Simulation summary

According to GFN1-xTB (tight binding), trigonal Ag3 Au1 I4 (P3m1, No. 156) (biaxial ε_∥ = -1.5%, (0001) plane) (remark: doubtful: it relaxed to a cell whose proportions differ from the given one's by over 8%) has a calculated E_g of 2.1 eV.

According to rev-vdW-DF2, hexagonal boron nitride (ε = -3% along [1-100], all other strain components zero) has an average nearest-neighbor distance ⟨d_NN⟩ of 1.416 Å, a d_min(B–first shell) of 1.416 Å and a longest B–X distance (X = first-shell neighbor) of 1.433 Å.

According to PBE, monoclinic Ge1 Hf2 O6 (C2, No. 5) (biaxial ε_∥ = +1.2%, (100) plane) (remark: doubtful) has a reciprocal of the direction-averaged inverse hole effective mass of 3.443 m_0.

At the r2SCAN level, BaSrCd4As4 (P-3m1) (at 1 GPa) shows an a-axis length of 4.491 Å, a cell length c of 15.09 Å, a density ρ of 6.139 g/cm^3, an average nearest-neighbor distance ⟨d_NN⟩ of 2.830 Å, a d_min(Ba–first shell) of 3.293 Å and a longest Ba–X distance (X = first-shell neighbor) of 3.293 Å.

At the PBEsol level, tetragonal F4 K1 Na1 Ni1 (I4mm, No. 107) (biaxial ε_∥ = +2.4%, (001) plane) shows a magnetic moment per atom of 0.3 μB/atom.

At the r2SCAN level, trigonal C1 N2 Nb1 W2 (P3m1, No. 156) (external pressure of 2 GPa) shows a (V − V_0)/V_0 of -0.791 %.

According to PBE, monoclinic Cd1 Mn2 Se4 Zn1 (Pm, No. 6) (biaxially strained by +3% in the (100) plane, cell otherwise fixed) (remark: doubtful) has a strain energy E_s of 15.39 meV/atom.

At the PBE level, a sheet of TaMoTe4 shows a formation enthalpy of -0.3 eV atom⁻¹.

At the LDA level, tetragonal Bi1 O6 Sr2 Ta1 (P4/mmm, No. 123) shows a softest optical mode frequency at q = 0 (negative if unstable) of -231.9 cm-1.

According to PBE, orthorhombic tantalum pentoxide (Pmmn, No. 59) (remark: doubtful) has a smallest separation between any tantalum atom and another atom of 1.884 Å.

At the rev-vdW-DF2 level, rhombohedral Sb2 Sn1 Te6 Zn2 (R3m, No. 160) shows a formation enthalpy of -0.2 eV atom⁻¹.

According to PBE, CuAu-ordered Ga2AsSb (P-4m2) (remark: doubtful) has a density ρ of 5.197 g/cm^3.

According to PBE, TaNbCN (P3m1) (+0.5% uniaxial strain along [1-100]) has a ⟨ε_⊥⟩ of -0.110 %.

According to HSE06@PBE, an ultrathin sheet of Mo1 S1 Te1 (+1% uniaxial strain along the shortest lattice vector) (remark: doubtful) has a VBM depth below vacuum of 6.0 eV.

At the revPBE level, rock-salt zirconium nitride (Fm-3m, No. 225) (under uniaxial strain of +0.75% in the [001] direction) shows a cell volume per atom of 12 Å3/atom. As measured, unstrained ZrN (Fm-3m) has a volume of 11.99 Å³/atom (diffraction).

According to PBE, trigonal Mn2 Se1 Te1 (P3m1, No. 156) (remark: not the ground state) has a formation enthalpy of -0.2 eV atom⁻¹.

At the PBE level, orthorhombic Al1 Cu5 Fe2 (Pbam, No. 55) shows a formation enthalpy of 0.0 eV atom⁻¹.

According to r2SCAN, trigonal Hf1 N3 Ta1 Ti1 (P-3m1, No. 164) (P-3m1 chemical order, 33% hetero-pairs) has a formation enthalpy of -1.6 eV atom⁻¹.

At the PET-OMAD-S (machine-learned potential) level, TaVN2 (P-6) (+1.5% uniaxial strain along [1-100], other dimensions held) shows a strain energy E_s of 3.246 meV/atom and an applied uniaxial stress (σ > 0 for tension) of 6.807 GPa.

At the optB88-vdW level, Ta4S3Se5 (Pm) (+1% biaxial strain in the (001) plane) shows a calculated E_g of 0.0 eV.

At the PET-OMat-S+D3(BJ) (machine-learned potential) level, monoclinic Ge2 Si1 Sn1 (Cm, No. 8) (under uniaxial strain of +2% in the [100] direction) shows a strain energy E_s of 3.125 meV/atom and an applied uniaxial stress (σ > 0 for tension) of 2.010 GPa.

According to r2SCAN, cubic Cs1 F6 Ge1 Na1 (F-43m, No. 216) has a calculated minimum direct band gap of 6.745 eV.

At the GFN1-xTB (tight binding) level, Ga4PAs3 (Cm) shows a cell volume per atom of 24 Å3/atom.

According to PBEsol, tetragonal O4 Ti1 V1 (I4_1md, No. 109) (biaxial ε_∥ = +2.25%, (001) plane) (remark: doubtful) has a strain energy E_s of 11.39 meV/atom.